Calculated properties

tetragonal AcIO2Sr in I4mm / PBEsol / elastic modulus C44: 7.01 GPa / Poisson's ratio νH in the Hill approximation: 0.291 / longitudinal sound velocity vl (polycrystalline): 3.034 km/s / S-wave velocity of the polycrystalline material: 1.647 km/s / ΘD (elastic): 187.6 K
tetragonal AuO2Rb5Te in P4/mmm / MACE-MPA-0 (machine-learned potential) / elastic modulus C44: 6.92 GPa / ω_max(Γ) of the simulation cell: 513.6 cm⁻¹ / Poisson's ratio νH in the Hill approximation: 0.293 / longitudinal sound velocity vl (polycrystalline): 2.868 km/s / S-wave velocity of the polycrystalline material: 1.551 km/s / ΘD (elastic): 158.4 K
tetragonal CsIn9Rb2 in I-4m2 / PET-MAD-S 1.6 (machine-learned potential) / elastic modulus C44: 14.14 GPa / ω_max(Γ) of the simulation cell: 197.4 cm⁻¹ / mixing energy relative to CsIn3 and RbIn3 in the I-4m2 structure: 3.585 meV/atom / Poisson's ratio νH in the Hill approximation: 0.291 / longitudinal sound velocity vl (polycrystalline): 2.837 km/s / S-wave velocity of the polycrystalline material: 1.541 km/s
hexagonal FeGe2In3Sc3 in P-62m / PET-OMat-S (machine-learned potential) / elastic modulus C44: 57.41 GPa / Poisson's ratio νH in the Hill approximation: 0.277 / longitudinal sound velocity vl (polycrystalline): 4.603 km/s / S-wave velocity of the polycrystalline material: 2.557 km/s / ΘD (elastic): 313.7 K
hexagonal Mg3PtRu2Sn3 in P-62m / SevenNet-0 (machine-learned potential) / elastic modulus C44: 30.44 GPa / Poisson's ratio νH in the Hill approximation: 0.352 / longitudinal sound velocity vl (polycrystalline): 4.125 km/s / S-wave velocity of the polycrystalline material: 1.971 km/s / ΘD (elastic): 251.7 K
Ga4Al2PSb5 in R3 / PET-OMat-S (machine-learned potential) / elastic modulus C44: 25.15 GPa / ω_max(Γ) of the simulation cell: 322.4 cm⁻¹ / Poisson's ratio νH in the Hill approximation: 0.244 / hardness (Vickers, empirical estimate): 4.454 GPa / longitudinal sound velocity vl (polycrystalline): 4.291 km/s / S-wave velocity of the polycrystalline material: 2.497 km/s
hexagonal TaW2 in P6_3/mmc / EAM (force field) / elastic modulus C44: 84.90 GPa / Poisson's ratio νH in the Hill approximation: 0.321 / longitudinal sound velocity vl (polycrystalline): 4.612 km/s / S-wave velocity of the polycrystalline material: 2.369 km/s / ΘD (elastic): 302.7 K
tetragonal Nb5S4 in I4/m / PET-MAD-S 1.6 (machine-learned potential) / elastic modulus C44: 80.77 GPa / Poisson's ratio νH in the Hill approximation: 0.289 / longitudinal sound velocity vl (polycrystalline): 5.823 km/s / S-wave velocity of the polycrystalline material: 3.171 km/s / ΘD (elastic): 406.8 K
tetragonal Mn2P2Zr in I4/mmm / MACE-MPA-0 (machine-learned potential) (remark: doubtful: it relaxed to a cell whose proportions differ from the given one's by over 8%) / elastic modulus C44: 92.29 GPa / Poisson's ratio νH in the Hill approximation: 0.277 / longitudinal sound velocity vl (polycrystalline): 6.392 km/s / S-wave velocity of the polycrystalline material: 3.549 km/s / ΘD (elastic): 497.0 K
MgIrCoAl in F-43m / PBEsol / elastic modulus C44: 114.4 GPa / Poisson's ratio νH in the Hill approximation: 0.267 / longitudinal sound velocity vl (polycrystalline): 5.610 km/s / S-wave velocity of the polycrystalline material: 3.162 km/s / ΘD (elastic): 444.6 K
rhombohedral AlCrGaInO6 in R3 / SevenNet-l3i5 (machine-learned potential) / elastic modulus C44: 86.10 GPa / ω_max(Γ) of the simulation cell: 646.8 cm⁻¹ / mixing energy relative to In2CrAlO6 and Ga2CrAlO6 in the R3 structure: 17.68 meV/atom / Poisson's ratio νH in the Hill approximation: 0.297 / longitudinal sound velocity vl (polycrystalline): 7.372 km/s / S-wave velocity of the polycrystalline material: 3.962 km/s
AlFeNi2C in P4/mmm / SevenNet-l3i5 (machine-learned potential) / elastic modulus C44: 44.47 GPa / Poisson's ratio νH in the Hill approximation: 0.353 / longitudinal sound velocity vl (polycrystalline): 6.989 km/s / S-wave velocity of the polycrystalline material: 3.329 km/s / ΘD (elastic): 505.8 K
hexagonal Hf5MoN6 in P-62m / PET-OMat-S (machine-learned potential) / elastic modulus C44: 118.6 GPa / Poisson's ratio νH in the Hill approximation: 0.265 / longitudinal sound velocity vl (polycrystalline): 5.908 km/s / S-wave velocity of the polycrystalline material: 3.339 km/s / ΘD (elastic): 491.6 K
tetragonal PdPt4Ti5 in P4/mmm / PET-OMat-S (machine-learned potential) / elastic modulus C44: 90.49 GPa / Poisson's ratio νH in the Hill approximation: 0.312 / longitudinal sound velocity vl (polycrystalline): 4.802 km/s / S-wave velocity of the polycrystalline material: 2.511 km/s / ΘD (elastic): 335.1 K
MgFe2 in P63/mmc / EAM (force field) / elastic modulus C44: 54.45 GPa / Poisson's ratio νH in the Hill approximation: 0.305 / longitudinal sound velocity vl (polycrystalline): 6.374 km/s / S-wave velocity of the polycrystalline material: 3.375 km/s / ΘD (elastic): 453.0 K
TaNb4CN4 in I4mm / SevenNet-l3i5 (machine-learned potential) / elastic modulus C44: 67.36 GPa / Poisson's ratio νH in the Hill approximation: 0.346 / longitudinal sound velocity vl (polycrystalline): 6.659 km/s / S-wave velocity of the polycrystalline material: 3.235 km/s / ΘD (elastic): 485.3 K
trigonal InMg2Y3 in P-3m1 / PET-MAD-S 1.6 (machine-learned potential) / elastic modulus C44: 24.65 GPa / Poisson's ratio νH in the Hill approximation: 0.255 / longitudinal sound velocity vl (polycrystalline): 4.484 km/s / S-wave velocity of the polycrystalline material: 2.573 km/s / ΘD (elastic): 283.3 K
trigonal GaInSb2 in P3m1 / PBEsol / elastic modulus C44: 19.58 GPa / Poisson's ratio νH in the Hill approximation: 0.279 / longitudinal sound velocity vl (polycrystalline): 3.718 km/s / S-wave velocity of the polycrystalline material: 2.059 km/s / ΘD (elastic): 216.1 K
SrNiSiN in P4/nmm / SevenNet-0 (machine-learned potential) (remark: doubtful: it relaxed to a cell whose proportions differ from the given one's by over 8%) / elastic modulus C44: 36.57 GPa / Poisson's ratio νH in the Hill approximation: 0.348 / longitudinal sound velocity vl (polycrystalline): 5.340 km/s / S-wave velocity of the polycrystalline material: 2.581 km/s / ΘD (elastic): 344.3 K
Ga2GeS in I-42d / MACE-MPA-0+D3(BJ) (machine-learned potential) / elastic modulus C44: 29.03 GPa / Poisson's ratio νH in the Hill approximation: 0.337 / longitudinal sound velocity vl (polycrystalline): 4.571 km/s / S-wave velocity of the polycrystalline material: 2.265 km/s / ΘD (elastic): 270.1 K
tetragonal AgIn3P2Te2 in P-4m2 / PET-MAD-S 1.6 (machine-learned potential) / elastic modulus C44: 23.88 GPa / Poisson's ratio νH in the Hill approximation: 0.333
chalcopyrite AgGaSe2 in I-42d / MACE-MPA-0 (machine-learned potential) / elastic modulus C44: 20.54 GPa / Poisson's ratio νH in the Hill approximation: 0.347 / longitudinal sound velocity vl (polycrystalline): 3.532 km/s / S-wave velocity of the polycrystalline material: 1.710 km/s / ΘD (elastic): 193.5 K [measured: C44 21.2 GPa (inelastic neutron scattering), Debye temperature 156 K (chalcopyrite)]
trigonal CdCo2F6 in P-31m / MACE-MPA-0 (machine-learned potential) / elastic modulus C44: 37.07 GPa / Poisson's ratio νH in the Hill approximation: 0.336 / longitudinal sound velocity vl (polycrystalline): 4.891 km/s / S-wave velocity of the polycrystalline material: 2.433 km/s / ΘD (elastic): 341.1 K
tetragonal Cu2GaTi3 in P4/mmm / PET-MAD-S 1.6 (machine-learned potential) / elastic modulus C44: 86.74 GPa / Poisson's ratio νH in the Hill approximation: 0.293 / longitudinal sound velocity vl (polycrystalline): 5.488 km/s / S-wave velocity of the polycrystalline material: 2.967 km/s / ΘD (elastic): 405.0 K